DFT results

B3PW91 predicts that a Br dopant on an O site (Br(O)) (site 1 of 4) in TaVO₅ (Pnma, No. 62) (1/20 substitution) has a theoretical gap between filled and empty levels of 1.748 eV, a net spin moment of the cell of 1 μB and a largest spin moment on one atom of 0.857 μB.
r²SCAN+rVV10 gives Ge₂TeS₆ (C2/m, No. 12) a volume of 21.5 Å³/atom.
r²SCAN+D3(BJ)-ATM predicts that a TiMoSi(001) slab (Pnma, No. 62) (12.0 Å thick film) has a density of states within about 0.2 eV of the Fermi level of 0.624 states/eV per atom.
MACE-MPA-0 (machine-learned potential) gives CaO₃ (Aea2, No. 41) a volume of 12.5 Å³/atom.
DFT-LDA predicts that a sheet of HfPt3Se8 (C2/m) (2 layers) has an electron affinity of 5.06 eV.
BLYP gives Rh₂B (Pnnm, No. 58) a density of states within about 0.2 eV of the Fermi level of 0.856 states/eV per atom.
MS0 predicts that a Te dopant on a Bi site (Te(Bi)) in alpha-BiFeO₃ (1/6 substitution) (remark: doubtful) has a net spin moment of the cell of 0.315 μB and a largest spin moment on one atom of 3.986 μB.
rMS-RPBEl gives O substituting for N in Hf2InN (R-3m) (1 in 7) (remark: doubtful: it includes the strain energy of another functional's geometry) a substitution energy of -0.59 eV.
DFT (PBEsol) gives Fe₃Ni₂Cu (C2, No. 5) a formation energy of 0.06 eV/atom.
DFT (PBEsol) gives a P dopant on a Te site (P(Te)) in Hf₃Te (P1, No. 1) (1/8 substitution) a density of states within about 0.4 eV of the Fermi level of 0.684 states/eV per atom.
HSEsol predicts that V₂O₅ (Fdd2, No. 43) has a theoretical widest gap near the Fermi level of 4.304 eV and a theoretical gap between filled and empty levels of 4.304 eV. As measured, V2O5 (orthorhombic alpha-V2O5, Pmmn) has an optical gap of 2.47 eV (powder, UV-Vis absorption).
HSE06 hybrid DFT predicts that V₃InO₆ (R3, No. 146) (remark: doubtful: it includes the strain energy of another functional's geometry) has a formation energy of -2.50 eV/atom.
HSE03 gives CoPd₅ (Cmmm, No. 65) a density of states within about 0.2 eV of the Fermi level of 0.418 states/eV per atom, a spin polarisation near the Fermi level of -48.41 % and a largest spin moment on one atom of 2.543 μB.
r²SCAN+D3(BJ) predicts that AuAsO₄ (I4̄, No. 82) has a volume of 13.3 Å³/atom.
r²SCAN+SOC predicts that TiVWSi₆ (P2, No. 3) has a density of states within about 0.4 eV of the Fermi level of 0.348 states/eV per atom.
HISS gives a Ga dopant on an Al site (Ga(Al)) in CrCuAl (P4/nmm, No. 129) (1/8 substitution) a density of states within about 0.4 eV of the Fermi level of 0.247 states/eV per atom.
HSE06 hybrid DFT gives ordered Hf₀.₂₅Ti₀.₇₅Au (Fmm2, No. 42) a net magnetic moment of 0.55 μB/atom.
r2SCAN meta-GGA gives Rb₂TiCl₄Br₂ (I4/mmm, No. 139) a volume of 29.6 Å³/atom.
SevenNet-l3i5 (machine-learned potential) predicts that K₂HfH₂F₄ (Amm2, No. 38) has a shear modulus (Hill average) of 20.96 GPa, a Young's modulus (Hill average) of 54.21 GPa, a highest zone-centre vibration of the computed cell of 1491 cm⁻¹, a Poisson's ratio (Hill average) of 0.293, a longitudinal speed of sound in a polycrystal of 4.080 km/s and a transverse speed of sound in a polycrystal of 2.208 km/s.
MACE-MPA-0 (machine-learned potential) gives Ru₂RhCo₃ (P3m1, No. 156) an elastic constant C44 of 95.71 GPa, a Poisson's ratio (Hill average) of 0.280, a longitudinal speed of sound in a polycrystal of 6.233 km/s, a transverse speed of sound in a polycrystal of 3.448 km/s and an elastic Debye temperature of 489.8 K.
r2SCAN meta-GGA gives a neutral missing Cs atom (V(Cs)) (8-fold site) in Cs₃CdCl₅ (I4/mcm, No. 140) (36-atom supercell) a net spin moment of the cell of 1 μB and a largest spin moment on one atom of 0.301 μB.
HISS gives a Fe₂PtPdNi₂(110) slab (P4/mmm, No. 123) (3.7 Å thick film) a theoretical band gap of 0.00 eV.
DFT (PBEsol) gives Ti₄CrPd₃ (P4/mmm, No. 123) a bulk modulus of 172 GPa.
r²SCAN+SOC gives an AgCrTe₂(101̄0) slab (R3̄m, No. 166) (3.4 Å thick film) a surface energy of 0.52 J/m2.
vdW-DF3-opt1 predicts that a CoNiAs(110) slab (F4̄3m, No. 216) (7.6 Å thick film) (remark: doubtful: it includes the strain energy of another functional's geometry) has a surface energy of 1.63 J/m2.
AM05+U gives BeZn₃Se₄ (P4̄3m, No. 215) a volume of 20.5 Å³/atom.
MACE-MPA-0 (machine-learned potential) gives a Ti₄Nb₃(110) slab (I4/mmm, No. 139) (6.9 Å thick film) a surface energy of 1.80 J/m2.
r²SCAN-L gives a Ru₃GeSi₂(110) slab (P4/mmm, No. 123) (8.3 Å thick film) a density of states within about 0.2 eV of the Fermi level of 0.479 states/eV per atom.
DFT (PBEsol) predicts that La3ScLu4S12 (Pm) has a formation energy of -2.10 eV/atom.
r2SCAN meta-GGA gives a Cl dopant on a N site (Cl(N)) in AlN (Fm3̄m, No. 225) (dopant: Cl, 12.5%) (remark: doubtful) a net spin moment of the cell of 0.433 μB and a largest spin moment on one atom of 0.056 μB.
DFT (PBEsol) predicts that ZrTa₂N₄ (Cmcm, No. 63) has a formation energy of -1.39 eV/atom.
HSE06 hybrid DFT predicts that GaAlNSb (Cc, No. 9) has a formation energy of -0.30 eV/atom.